DFT results

We ran PBE0@PBE on a thin film exposing the (100) face of RbC2N3 (approx. thickness 9 Å, P instead of the outermost N) and found that its theoretical smallest direct gap is 4.556 eV.
We ran non-SCC DFTB+LJ (tight binding) on a 2D form of 3R-MoS2 in R3m (5-layer) and found that its theoretical smallest direct gap is 2.199 eV.
When 2H-SiC is calculated with HSE06@PBE, the theoretical smallest direct gap is 5.060 eV. Experimentally, SiC (cubic, F-43m) has a smallest direct gap of 6.0 eV (300 K).
We ran HSE06 on a 2D form of TlGaGe2Te2 in R3m (1-layer) and found that its theoretical smallest direct gap is 0.355 eV.
We ran PBE+D3(BJ) on a 2D form of 2H β-GaSe (3-layer) and found that its theoretical smallest direct gap is 1.349 eV. When bulk GaSe (P63/mmc) is measured, the smallest direct gap is 1.97 eV (powder, diffuse reflectance).
We ran PBE on the (11-20) surface of SnSi3C2Ge2 in P3m1 (slab thickness = 3.6 Å) and found that its theoretical smallest direct gap is 0.827 eV.
We ran HSEsol on Ga2SeS in P-3m1 and found that its theoretical smallest direct gap is 1.985 eV.
When Bi2Sb2SeS3Te2 in Pm is calculated with HSE06@PBE, the theoretical smallest direct gap is 1.222 eV.
We ran r2SCAN on the (010) surface of AlTaN2O in Cc (12.2 Å film) and found that its theoretical smallest direct gap is 1.835 eV.
When a 2D form of HfZrS4 in P2/m (2-layer) is calculated with PBE0+D3(BJ), the theoretical smallest direct gap is 2.531 eV.
We ran HSE06 on AgCuIn2S4 in I-4 and found that its theoretical smallest direct gap is 1.236 eV.
When the (11-20) surface of Y2ScInN4 in R-3m (slab thickness = 6.7 Å) is calculated with HSEsol, the theoretical smallest direct gap is 1.960 eV.
We ran HSE06@PBE on a sheet of WSSe in R3m (3 layers) and found that its theoretical smallest direct gap is 1.224 eV. Measurements on WSSe (alloy, P63/mmc) find an optical gap of 1.77 eV (1 layer, micro-photoluminescence peak).
We ran optB88-vdW on the (010) surface of Zn3S2Se in Imm2 (17.3 Å film) and found that its theoretical smallest direct gap is 1.831 eV.
We ran HSE06 on a 2D form of Janus SnSSe in P3m1 (1-layer) and found that its theoretical smallest direct gap is 2.142 eV.
When the (100) surface of SnSi2Ge3 in I-4m2 (8.1 Å film, hydrogen-capped) is calculated with HSE06, the theoretical smallest direct gap is 1.533 eV.
We ran revPBE+D3(BJ) on Sr2CN2Cl2 in C2/m and found that its theoretical smallest direct gap is 4.963 eV.
We ran PBE+D3(BJ) on the (11-20) surface of GaAlO3 in R3c (slab thickness = 7.3 Å) and found that its theoretical smallest direct gap is 2.260 eV. As measured, GaAlO3 (alloy, R-3c) has a band gap of 6.45 eV (film, XPS energy-loss onset).
We ran HSE06@PBE on the (11-20) surface of Ge2Si in P3m1 (H-passivated thin film, t = 7.9 Å) and found that its theoretical smallest direct gap is 1.835 eV.
When the (110) surface of rock-salt BaTe in Fm-3m (14.7 Å film) is calculated with PBEsol, the theoretical smallest direct gap is 1.360 eV.
We ran r2SCAN+D4 on a 2D form of Bi4SeTe5 in P2/m (2-layer) and found that its theoretical smallest direct gap is 0.730 eV.
When the (001) surface of RbF in Fm-3m (5.5 Å film) is calculated with HSE06@PBE, the theoretical smallest direct gap is 6.769 eV. In the lab, bulk RbF (rock salt, Fm-3m) shows a band gap of 10.3 eV (mostly low-temperature values).
When a thin film exposing the (001) face of ZnP2 (approx. thickness 14 Å, Sb instead of the outermost P) is calculated with revTPSS, the theoretical smallest direct gap is 1.819 eV.
When InGaZnO4 in R3m is calculated with HSE06@PBE, the theoretical smallest direct gap is 2.862 eV. When InGaZnO4 (R-3m) is measured, the band gap is 3.27 eV (powder, optical gap).
We ran HSE06 on Si2GeN4 in P2_1/m and found that its theoretical smallest direct gap is 5.402 eV.
We ran rev-vdW-DF2 on a 2D form of GeSnSTe in Amm2 (2-layer) and found that its theoretical smallest direct gap is 0.262 eV.
When a 2D form of α-SnO (3-layer) is calculated with r2SCAN, the theoretical smallest direct gap is 2.243 eV. In experiments on bulk SnO (P4/nmm), the smallest direct gap is 2.5 eV.
We ran HSE06@PBE on the (110) surface of zinc-blende InP (slab thickness = 4.2 Å) and found that its theoretical smallest direct gap is 2.526 eV. In experiments on bulk InP (zincblende, F-43m), the band gap is 1.34 eV (300 K, direct).
When a sheet of Ge2SSe in Pmc21 (2 layers) is calculated with LDA (VWN), the theoretical smallest direct gap is 1.229 eV. In experiments on bulk Ge2SSe (alloy, Pnma), the smallest direct gap is 1.38 eV (polarised absorption and photoreflectance).
When PbSn2O3 in Pmmn is calculated with HSE06@PBE, the theoretical smallest direct gap is 2.775 eV.
We ran WC on CsCl-type TlI in Pm-3m and found that its theoretical smallest direct gap is 1.931 eV. When TlI (Cmcm) is measured, the band gap is 2.79 eV.
When the (10-10) surface of Li4SrP2 in R-3m (slab thickness = 6.1 Å) is calculated with PBEsol (remark: doubtful: the gap is so narrow that the bands may be crossed or inverted), the theoretical smallest direct gap is 0.111 eV.